DFT results

crystal  symmetry  case  experimental value  functional  remark  calculated band gap [eV]
CaCu2SiSe4  I-42m  -  -  evGW0@r2SCAN  doubtful: the k-mesh, or the interpolation on it, may be too coarse  2.09
ZrNiAgAl  P-3m1  -  -  DFT-PBEsol  -  0.00
ZrPtGa  P6_3/mmc  +1.5% uniaxial strain along [11-20], other dimensions held  -  DFT-HSE06  -  0.00
RuNiGe  P4/nmm  -  -  AM05  -  0.00
ThOI2  Cm  -  -  DFT (LDA)  -  1.27
TiVCSi  P-3m1  -  -  DFT-r2SCAN  -  0.00
SbScSeSTe  Cm  -  -  rVV10  -  0.55
MgBi2O6  C2/m  -  MgBi2O6 (phase not stated): band gap 1.8 eV (approximate, n-type conductor)  WC  -  0.18
ScTi2PtN  I4/mcm  -  -  DFT-r2SCAN  -  0.00
Cd2HgSeTe2  Cm  -  -  r2SCAN+rVV10  -  0.41
Ti3ReNi2  P4/mmm  -1.5% uniaxial strain along [100]  -  DFT-PBEsol  -  0.00
ZnSe  R3m  on the lattice of ZnS  unstrained ZnSe (F-43m): band gap 2.7 eV (bulk)  EV93  -  2.71
WVGeSi3  Amm2  -  -  DFT-HSE06  -  0.00
InAl4SbAs4  Imm2  -  -  AM05  -  0.89
ZrMo2SiC4  P3m1  +1% biaxial strain in the (10-10) plane, other dimensions held  -  DFT-HSE06  -  0.00
CaI2  R-3m  -  CaI2 (P-3m1): band gap 6.0 eV  M05  -  5.62
ZnSnO3  Pnma  -  ZnSnO3 (R-3): optical gap 3.7 eV (at an unstated temperature, by optical absorption)  DFT-PBEsol  -  1.27
GaAl5PAs5  P3m1  +2.4% biaxial strain in the (0001) plane, other dimensions held  -  evGW0@r2SCAN  -  2.07
MgSc2GeN4  I-42m  -  -  DFT-PBEsol  -  2.68
Y2TeSeH2  P-6m2  -  -  DFT-HSE06  -  2.27
Ag2ZnSiS4  Pc  +3% biaxial strain in the (010) plane  unstrained Ag2ZnSiS4 (Pc): optical gap 3.28 eV (at an unstated temperature, by diffuse reflectance spectroscopy)  AM05  -  1.55
Mg2PbS3  P-3m1  +1% biaxial strain in the (0001) plane  -  DFT-r2SCAN  -  1.65
Ge4SnSe3Te2  R3m  -  -  DFT-HSE06  -  0.61
NaYO2  P6_3/mmc  -1% uniaxial strain along [11-20]  -  WC  -  3.96